Simulation summary

Co2FeSi [Fm-3m, cubic]; PBE; net magnetic moment μ 1.36 μ_B/atom [lab value: saturation moment per atom = 1.5 μB (Heusler L2_1, low temperature magnetometry)]
TbTe (terbium monotelluride) [I4/mmm, tetragonal]; r2SCAN (remark: not the ground state); net magnetic moment μ 0.00 μ_B/atom
Co (cobalt) [Im-3m, cubic]; MS2; net magnetic moment μ 1.86 μ_B/atom [lab value: saturation moment per atom = 1.41 μB (bcc)]
Fe6GaSb [P-6m2, hexagonal], ferromagnetic configuration; LDA; net magnetic moment μ 1.59 μ_B/atom
Na2ReCl6 [Fm-3m]; PBEsol; net magnetic moment μ 0.33 μ_B/atom
L12 Ni3Pt [Pm-3m]; WC; net magnetic moment μ 0.58 μ_B/atom [lab value: saturation moment per atom = 0.38 μB (Cu3Au type (L1_2), ordered, annealed, ordered; extrapolated to 0 K)]
CoPtAl2 [P4/mmm], on the lattice of CoNiAl2; PBEsol; net magnetic moment μ 0.18 μ_B/atom
MnFeCo2Pt2Ni2 [P4/mmm, tetragonal], +2.4% isotropic strain within the (001) plane; r2SCAN; net magnetic moment μ 1.60 μ_B/atom
ErSi2 (erbium disilicide) [P6/mmm, hexagonal], -2% isotropic strain within the (0001) plane; PBEsol; net magnetic moment μ 0.76 μ_B/atom
CoSnF6 [Fm-3m, cubic]; r2SCAN+rVV10; net magnetic moment μ 0.38 μ_B/atom
CrF2 [P21/c], +0.75% uniaxial strain along [100]; r2SCAN; net magnetic moment μ 1.33 μ_B/atom
LiMnAs [P4/nmm, tetragonal]; r2SCAN; net magnetic moment μ 0.75 μ_B/atom
VOCl (vanadium(III) oxide chloride) [Pmmn, orthorhombic], +2.25% isotropic strain within the (001) plane; r2SCAN+rVV10; net magnetic moment μ 0.67 μ_B/atom
cubic perovskite barium ruthenate; HSE06; net magnetic moment μ 0.40 μ_B/atom [lab value: saturation moment per atom = 0.16 μB (3C cubic perovskite)]
RbBiV2O7 [Pmc21, orthorhombic]; PBE+U; net magnetic moment μ 0.00 μ_B/atom
MnZnSe2 [Cm, monoclinic]; PBEsol; net magnetic moment μ 0.00 μ_B/atom
CoNi2Al [R-3m, rhombohedral], fixed CoCu2Al cell; PBE; net magnetic moment μ 0.60 μ_B/atom
CrMn4In [P63mc, hexagonal]; PBE; net magnetic moment μ 0.12 μ_B/atom
Rb2CuMnF6 [Fm-3m, cubic]; r2SCAN; net magnetic moment μ 0.40 μ_B/atom
Sr3CoFe2O6 [P4/mmm, tetragonal]; PBEsol; net magnetic moment μ 0.66 μ_B/atom
rhombohedral gadolinium oxyfluoride; PBE; net magnetic moment μ 2.33 μ_B/atom
WVS3Se [P3m1]; HSE06; net magnetic moment μ 0.17 μ_B/atom
MoTe2 (molybdenum ditelluride) [Pa-3, cubic], at p = 1.5 GPa; r2SCAN; net magnetic moment μ 0.68 μ_B/atom
Mg4MnO5 [R-3m, rhombohedral], under uniaxial strain of +1.6% in the [0001] direction, other dimensions fixed; PBEsol+U; net magnetic moment μ 0.50 μ_B/atom
Sr2ZrVO6 [P4/mmm, tetragonal]; LAK; net magnetic moment μ 0.10 μ_B/atom
Mn2IrCoGe2 [P-6m2], -2% biaxial strain in the (0001) plane; PBEsol; net magnetic moment μ 0.95 μ_B/atom
SrLa2Fe2O7 [I4mm, tetragonal]; r2SCAN; net magnetic moment μ 0.00 μ_B/atom
V2RuFe [P4/mmm], +1.6% biaxial strain in the (100) plane; RPBE; net magnetic moment μ 0.31 μ_B/atom
WMoCo2Al4 [Pmm2, orthorhombic], +1% isotropic strain within the (001) plane; vdW-DF-cx (remark: not the ground state); net magnetic moment μ 0.10 μ_B/atom
CoRhNiAl3 [P3m1]; PBE; net magnetic moment μ 0.09 μ_B/atom
HfMoTiO6 [P3m1]; PW91; net magnetic moment μ 0.22 μ_B/atom
bcc iron [Im-3m, cubic]; r2SCAN; net magnetic moment μ 2.65 μ_B/atom [lab value: saturation moment per atom = 2.22 μB (ground state)]